Computed values

NaAu4Cd2 (I4/mmm)
functional: DFT-r2SCAN
calculated band gap: 0.00 eV

AlPd5Te (P4/mmm, no. 123)
functional: DFT-r2SCAN
calculated band gap: 0.00 eV

Ti7InZn8F48 (R-3, no. 148)
functional: r2SCAN0
calculated band gap: 0.00 eV

TaZr16Pb15O48 (P1, no. 1)
functional: DFT-r2SCAN
calculated band gap: 0.43 eV

Cu2ZnGeSe2S2 (Pmn21)
functional: DFT-HSE06
calculated band gap: 1.45 eV
experiment: Cu2ZnGeSe2S2 (alloy, I-4): band gap 1.69 eV (film, external quantum efficiency edge)

InRbTe2 (I4/mcm, no. 140)
functional: G0W0 with spin-orbit coupling
calculated band gap: 2.10 eV

β-SrNH
functional: DD-r2SCANH with spin-orbit coupling
calculated band gap: 4.04 eV

Bi2MgTiO6 (P21/c)
functional: DFT-HSE06
calculated band gap: 3.38 eV

SnBe16Zn15Se32 (I-4, no. 82)
functional: B3LYP
calculated band gap: 2.28 eV

NiZnLa2O6 (P21/c, no. 14)
functional: DFT-HSE06
calculated band gap: 2.20 eV

SnCu2BaSe4 (Ama2, no. 40)
functional: HSE06+D3
calculated band gap: 1.75 eV
experiment: band gap 1.8 eV

GaY3Te2 (Immm, no. 71)
functional: DFT-HSE06
calculated band gap: 0.00 eV

Al2Si4O12 (P-1, no. 2)
functional: DFT-HSE06
calculated band gap: 5.71 eV

MoV7La8O32 (P1, no. 1)
functional: DFT-HSE06
calculated band gap: 2.05 eV

Al16Pb7CaTe32 (I422, no. 97)
functional: HSEsol
calculated band gap: 1.58 eV

NiO (Fm-3m, no. 225)
functional: DFT-HSE06
calculated band gap: 4.59 eV
experiment: band gap 4.1 eV (rock salt, ceramic, diffuse reflectance spectroscopy)